DFT results

According to PBEsol+DMFT, CrRbTeO6 (space group No. 149) (under 5 GPa) has a largest long-lived d-shell local moment in the paramagnetic state of 1.012 Bohr magnetons, a max. instantaneous d moment of 1.839 Bohr magnetons and a quasiparticle mass enhancement of 3.347.

At the DFT-r2SCAN level, trigonal BaSi2 (space group P-3m1) (+1.6% uniaxial strain along [11-20]) shows a lattice constant a of 4.054 Å, a lattice parameter c of 5.358 Å, a mass per unit volume of 4.170 g/cc, an average nearest-neighbor distance ⟨dNN⟩ of 2.729 Å, a minimum first-shell distance around Si of 2.437 Å and a distance from silicon to the furthest atom in its first coordination sphere of 2.456 Å. As measured, BaSi2 (high-pressure form, EuGe2 type, P-3m1) has a density of 4.26 g/cm³. As measured, unstrained BaSi2 (P-3m1) has a = 4.047, c = 5.33 Å (diffraction).